Crystal  Space group  Theory  Empirically estimated Vickers hardness [GPa]  Longitudinal sound velocity vl (polycrystalline) [km s⁻¹]  Polycrystalline transverse sound velocity [km s⁻¹]  Elastic-constant Debye temperature TD [K]  measured
zinc-blende GaN  -  PET-MAD-S 1.6 (machine-learned potential)  16.64  7.418  4.246  624.6  Knoop hardness = 1830 kgf/mm² (zincblende); GaN (P63mc): longitudinal speed of sound = 7.799 km/s (single crystal, average of measured single-crystal elastic constants), transverse speed of sound = 4.444 km/s (single crystal, average of measured single-crystal elastic constants), Debye temperature = 600 K (298 K)
AlN  F-43m, no. 216  r2SCAN  20.09  10.92  6.380  964.8  AlN (P63mc): Knoop hardness = 1230 kgf/mm² (100 g load), longitudinal speed of sound = 10400 m/s, or 10.4 km/s (single crystal, thickness extensional mode), transverse speed of sound = 6280 m/s (ceramic), Debye temperature = 1150 K (298 K)
zinc-blende GeSi  -  GFN1-xTB (tight binding)  5.945  5.973  3.301  384.2  -
SiSn  F-43m  GFN1-xTB (tight binding)  3.563  4.636  2.306  255.3  -